Simulation summary

rhombohedral CdAlSbSe (11-20) (R3m, rhombohedral) was studied in HSE06, as a correction to r²SCAN+rVV10, where its ionization energy I from DFT-HSE06 equals 5.40 eV and its electron affinity χ calculated with HSE06 equals 4.13 eV.
tetragonal Hg3BeSe4 (001) (I-42m, tetragonal) was studied in HSE06, as a correction to r²SCAN+rVV10, where its ionization energy I from DFT-HSE06 equals 5.59 eV and its E_vac − E_CBM (HSE06, most stable face) equals 4.79 eV.
monoclinic Ba2SrWO6 (11-1) (C2/m, monoclinic) was studied in HSE06, as a correction to r²SCAN+rVV10 (remark: from the mean of two faces 1.2 eV apart; about 0.9 eV more on a face of like energy), where its ionization energy I from DFT-HSE06 equals 5.61 eV and its electron affinity χ calculated with HSE06 equals 1.28 eV.
Within HSE06, as a correction to r²SCAN+rVV10, orthorhombic CsNdCdTe3 (010) (Cmcm, orthorhombic) (remark: 4f levels left out) is found to have an ionization energy I from DFT-HSE06 of 3.24 eV and an electron affinity χ calculated with HSE06 of 1.25 eV.
half-Heusler TiPtSn (111) was studied in HSE06, as a correction to r²SCAN+rVV10 (remark: from the mean of two faces 0.5 eV apart), where its ionization energy I from DFT-HSE06 equals 4.39 eV and its electron affinity χ calculated with HSE06 equals 3.08 eV.
Within HSE06, as a correction to r²SCAN+rVV10, tetragonal magnesium indium telluride (100) (I-4, tetragonal) (remark: about 0.4 eV less on a face of like energy) is found to have an ionization energy I from DFT-HSE06 of 6.25 eV and an E_vac − E_CBM (HSE06, most stable face) of 4.19 eV.
Within HSE06, as a correction to r²SCAN+rVV10, orthorhombic ZnGa2GeN4 (110) (Pmn2_1, orthorhombic) is found to have an ionization energy I from DFT-HSE06 of 6.49 eV and an E_vac − E_CBM (HSE06, most stable face) of 3.09 eV.
Within HSE06, as a correction to r²SCAN+rVV10, rhombohedral CdAl4As4S (11-20) (R3m, rhombohedral) is found to have an ionization energy I from DFT-HSE06 of 5.77 eV and an E_vac − E_CBM (HSE06, most stable face) of 3.53 eV.
The (010) surface of PtGeS (Pca21) was studied in HSE06, as a correction to r²SCAN+rVV10, where its ionization energy I from DFT-HSE06 equals 6.26 eV and its E_vac − E_CBM (HSE06, most stable face) equals 4.83 eV.
Experiment gives MoS2 (2H monolayer, P63/mmc) an ionisation energy of 6.02 eV (monolayer, UPS). Experiment gives MoS2 (P63/mmc) an electron affinity of 4 eV. hexagonal molybdenum(IV) sulfide (0001) (P6_3/mmc, hexagonal) was studied in HSE06, as a correction to r²SCAN+rVV10, where its ionization energy I from DFT-HSE06 equals 5.48 eV and its electron affinity χ calculated with HSE06 equals 4.25 eV.
orthorhombic Ag2SnTeS2 (010) (Imm2, orthorhombic) was studied in HSE06, as a correction to r²SCAN+rVV10, where its ionization energy I from DFT-HSE06 equals 5.68 eV and its electron affinity χ calculated with HSE06 equals 4.74 eV.
Within HSE06, as a correction to r²SCAN+rVV10, rhombohedral bismuth triselenide (0001) is found to have an ionization energy I from DFT-HSE06 of 5.95 eV and an electron affinity χ calculated with HSE06 of 5.07 eV.